Computed values

Within r2SCAN+SOC, a neutral He interstitial defect (He_i) in LaHfGe3 (space group P63/mmc, #194) (30-atom simulation cell) is found to have a density of states within about 0.4 eV of the Fermi level of 0.236 states/eV per atom. Within r2SCAN+rVV10, a Bi atom occupying a Nb lattice site (Bi_Nb) (site 1 of 2) in Nb2WMoSe8 (space group P3m1, #156) (on 1 of 8 sublattice sites) is found to have a lattice constant a of 3.411 Å, a lattice constant c of 26.05 Å, a mean distance from the doped site to its 6 nearest neighbours of 2.789 Å and a change in volume per atom of 1.915 %. Within HSE06, a (110)-oriented Ti3WCo2 surface (space group P4/mmm, #123) (d_slab = 8.6 Å) (remark: doubtful: it includes the strain energy of another functional's geometry) is found to have a surface energy of 2.4 J/m². Pb8Se3S3 (space group C2/m, #12) was studied in r²SCAN, where its volume equals 29 Å³ per atom. SbSBr (space group Pnma, #62) was studied in r2SCANh, where its calculated widest gap near the Fermi level equals 2.455 eV and its calculated gap between filled and empty levels equals 2.455 eV. As measured, it has a band gap of 2.2 eV. A neutral Cu interstitial defect (Cu_i) in I (space group P2/c, #13) (32-atom simulation cell) was studied in HSE06+D3(BJ) (remark: doubtful: the run may have ended in a false, metastable or unconverged electronic or spin state), where its calculated gap between filled and empty levels equals 0.000 eV. A Li atom occupying a P lattice site (Li_P) in AgCu2PS4 (space group Pmn21, #31) (on 1 of 4 sublattice sites) was studied in HSE06 (remark: doubtful: this method may have relaxed the cell to another structure than the given one), where its calculated widest gap near the Fermi level equals 1.547 eV and its calculated gap between filled and empty levels equals 0.051 eV. Ni3Cu4 (space group C2/m) was studied in EAM (force field), where its volume equals 12 Å³ per atom. Cr substituting for Fe (next to 4 Fe, 4 Mn and 4 Ni) in MnFe2Ni2 (space group P4/mmm) (25% Cr) was studied in r²SCAN (remark: doubtful), where its lattice constant a equals 2.560 Å, its lattice constant c equals 17.83 Å, its mean distance from the doped site to its 12 nearest neighbours equals 2.569 Å and its change in volume per atom equals -1.049 %. Within PBEsol, a Te atom occupying a Se lattice site (Te_Se) (site 2 of 2) in La6IrP2Se3 (space group P-1, #2) (on 1 of 9 sublattice sites) is found to have a substitution energy of 1.0 eV. a (110)-oriented TaRh2Al surface (space group P4/mmm, #123) (d_slab = 4.1 Å) was studied in LDA, where its work function equals 4.5 eV. Within N12, a neutral Pt-on-Mo antisite in W2Mo2Ir3Pt (space group Pmm2) (32-atom cell) is found to have a density of states within about 0.4 eV of the Fermi level of 0.616 states/eV per atom. A neutral Ni vacancy (Vac_Ni) (next to 4 Ni, 6 Pt and 2 V) in VPt5Ni6 (space group Immm, #71) (36-atom simulation cell) was studied in HSE06, where its density of states within about 0.4 eV of the Fermi level equals 0.738 states/eV per atom. Ni substituting for Cu (site 3 of 4) in Cu8GaAl2 (space group P-1) (1 in 24) was studied in PBEsol, where its density of states within about 0.4 eV of the Fermi level equals 0.273 states/eV per atom. Within DD-RSH-CAM, HfV2O7 (space group Pa-3, #205) is found to have a calculated widest gap near the Fermi level of 5.970 eV and a calculated gap between filled and empty levels of 5.970 eV. Within BEEF-vdW, Ag3CuCo2Sn2 (space group R-3m, #166) (remark: doubtful) is found to have a spin polarisation near the Fermi level of -23.56 % and a largest spin moment on one atom of 0.366 μB.